Simulation summary

Task: estimate the DFT-HSE06 result for Mg2ScO2(BO3) in P2/m, no. 10.
Answer: calculated VBM–CBM gap 5.18 eV

Q: What does r2SCAN+rVV10 give for Pt2Cu in P-3m1?
A: The calculated VBM–CBM gap is 0.00 eV.

Task: estimate the r2SCAN+rVV10 result for K2Pd in Fm-3m, no. 225.
Answer: calculated VBM–CBM gap 0.82 eV

Task: estimate the DFT-HSE06 result for Bi4Ge4O10(BO4)(AsO4) in P-1, no. 2.
Answer: calculated VBM–CBM gap 3.14 eV

Task: estimate the DFT-r2SCAN result for GeIrO4 in Pmma, no. 51.
Answer: calculated VBM–CBM gap 0.00 eV

Task: estimate the GW (G₀W₀@r2SCAN) result for vaterite-type DyBO3 in C2/c, no. 15 (remark: 4f levels left out).
Answer: calculated VBM–CBM gap 8.45 eV

Q: What does DFT-r2SCAN give for HfZrC2 in R-3m, no. 166?
A: The calculated VBM–CBM gap is 0.00 eV.

Q: What does DFT-r2SCAN give for RbFe12Co14Ga4 in Cmcm, no. 63?
A: The calculated VBM–CBM gap is 0.00 eV.

Task: estimate the r2SCANh result for TlZn7Sc15HfO32 in Cm.
Answer: calculated VBM–CBM gap 2.82 eV

Task: estimate the DFT-r2SCAN result for AcRh2Si2 in I4/mmm, no. 139.
Answer: calculated VBM–CBM gap 0.00 eV

Task: estimate the r2SCANh result for Ba3AlN3 in P21/c.
Answer: calculated VBM–CBM gap 2.13 eV

Task: estimate the DD-r2SCANH with spin-orbit coupling result for BaPaTaO6 in P312, no. 149.
Answer: calculated VBM–CBM gap 6.20 eV

Task: estimate the DFT-HSE06 result for ZnInGaO4 in P2/m, no. 10.
Answer: calculated VBM–CBM gap 3.01 eV
When ZnInGaO4 (phase not stated) is measured, the band gap is 3.4 eV.

Q: What does DFT-HSE06 give for Ge2MoN4 in R3m, no. 160?
A: The calculated VBM–CBM gap is 1.29 eV.

Q: What does DFT-HSE06 give for RbNa3O2 in R-3m, no. 166?
A: The calculated VBM–CBM gap is 2.32 eV.

Task: estimate the DFT-HSE06 result for Pd3As in P42/n.
Answer: calculated VBM–CBM gap 0.00 eV

Q: What does DFT-HSE06 give for NH4CsAg2Cd2I8 in P222, no. 16?
A: The calculated VBM–CBM gap is 3.42 eV.

Q: What does DFT-HSE06 give for Y15AgTi15MoO56 in R-3m, no. 166?
A: The calculated VBM–CBM gap is 2.38 eV.

Task: estimate the DFT-HSE06 result for Ca3Cu4WO8 in C2/m, no. 12.
Answer: calculated VBM–CBM gap 2.43 eV

Q: What does HSE06+D3 give for SnCl2 in P-3m1, no. 164?
A: The calculated VBM–CBM gap is 2.76 eV.
Measurements on SnCl2 (Pnma) find a band gap of 3.9 eV (300 K, diffuse reflectance).

Q: What does DFT-HSE06 give for TlGaO2 in Ima2, no. 46?
A: The calculated VBM–CBM gap is 3.26 eV.

Task: estimate the DFT-HSE06 result for CsAgPH in Pnma, no. 62.
Answer: calculated VBM–CBM gap 2.63 eV

Q: What does DFT-HSE06 give for TlGaO3 in C2/m?
A: The calculated VBM–CBM gap is 1.78 eV.

Q: What does r2SCAN+rVV10 give for Y2Se3 in Fddd?
A: The calculated VBM–CBM gap is 1.66 eV.

Task: estimate the DFT-r2SCAN result for Ag4ZrSnS6 in P3, no. 143.
Answer: calculated VBM–CBM gap 0.33 eV

Q: What does G0W0 with spin-orbit coupling give for Zn(OH)Cl in P6_3mc, no. 186?
A: The calculated VBM–CBM gap is 5.49 eV.

Q: What does DFT-HSE06 give for BiHf17Ti6O48 in Cm?
A: The calculated VBM–CBM gap is 1.16 eV.

Q: What does DD-r2SCANH with spin-orbit coupling give for Hg4GeS6 in Cc, no. 9?
A: The calculated VBM–CBM gap is 1.20 eV.

Task: estimate the r2SCAN+rVV10 result for Er6PtBr10 in P-1, no. 2 (remark: 4f levels left out).
Answer: calculated VBM–CBM gap 0.90 eV

Q: What does r2SCAN+rVV10 give for half-Heusler TiNiGe in F-43m, no. 216?
A: The calculated VBM–CBM gap is 0.76 eV.

Task: estimate the DFT-HSE06 result for SrCa2F6 in P-3m1, no. 164.
Answer: calculated VBM–CBM gap 9.16 eV

Task: estimate the DFT-HSE06 result for Ag2BeSiO4 in Pca2_1, no. 29.
Answer: calculated VBM–CBM gap 2.33 eV